Calculated properties

Crystal, Symmetry, Case, Functional, Mean atomic volume [Å³ per atom], experiment
HfNAt, Pmmn, -, r2SCAN+D3(BJ), 25, -
Mo2CuRh, I4/mmm, -, DFT (LDA), 14, -
Ba4Bi2O, I4/mmm, -, HSE12+SOC, 37, -
Hf6PtAl2, P-62m, -, vdW-DF3-opt2, 20, -
TaW5Mo2, I4/mmm, -, DFT (LDA), 16, -
SrZrPb2O7, C2, -, SevenNet-l3i5 (machine-learned potential), 15, -
SiSTe, R-3m, -0.75% (0001) biaxial strain, r2SCAN+D3(BJ), 22, -
ZrNbW, Imma, -, hybrid DFT (HSE06), 19, -
Ti6Sc2O, P-3m1, -, hybrid DFT (HSE06), 17, -
Ti2As, I4/mmm, -, DFT (r2SCAN), 16, -
wurtzite BP, -, uniaxial [11-20] strain of +1%, PET-OMat-S+D3(BJ) (machine-learned potential), 12, unstrained BP (F-43m): volume = 11.77 Å³/atom (diffraction)
MgPtPd2, P4/mmm, +2% (001) biaxial strain, DFT-PBEsol, 15, -
InGa3PSb3, Pmm2, -, vdW-DF3-opt1, 28, -
LiAgAl2S4, I-4, -, DFT (LDA), 20, -
AgZn2InO4, I-42m, -, SCAN+rVV10, 14, -
Pb3Sn2Se4Te, R3m, -, PET-MAD-S 1.6 (machine-learned potential), 30, -
T′-La2CuO4, I4/mmm, +1% (110) biaxial strain, hybrid DFT (HSE06), 15, unstrained La2CuO4 (Cmce): volume = 13.58 Å³/atom (diffraction)
Hf2SiPTe2, P-4m2, -, rVV10, 23, -
InB5P4As2, P3m1, -, MS0, 15, -
NbPd2Al, P4/mmm, at 6 GPa, hybrid DFT (HSE06), 15, -
V3Cu2, I4/mmm, -, r2SCAN+SOC, 13, -
Pt2Co4AlGa5, I4/mmm, -, r2SCAN+rVV10, 12, -
LaIr3Cu2, P6/mmm, -, DFT (r2SCAN), 17, -
HgZn5S3Se3, P3m1, -, Stillinger-Weber (force field), 22, -
Ti2InP, P63/mmc, -, DFT (r2SCAN), 18, -
ZrSi2, Cmcm, -3% (001) biaxial strain, HISS, 16, unstrained ZrSi2 (Cmcm): volume = 16.71 Å³/atom (diffraction)
Cu2GaBS4, I-4, +3% uniaxial strain along [100], rev-vdW-DF2, 17, -
BaAgZn2, R-3m, -, DFT (r2SCAN), 26, -
trigonal BaSi2, -, -1.5% (11-20) biaxial strain, MACE-MPA-0 (machine-learned potential), 25, unstrained BaSi2 (P-3m1): volume = 25.20 Å³/atom (diffraction)
V, Im-3m, -0.75% uniaxial strain along [111], r2SCAN+rVV10, 13, unstrained V (Im-3m): volume = 13.85 Å³/atom (diffraction)
RuAl2, Fddd, uniaxial [010] strain of -0.75%, DFT-PBEsol, 14, -
Mo2Co2PtNi, P4/mmm, -, PET-OMat-S (machine-learned potential), 13, -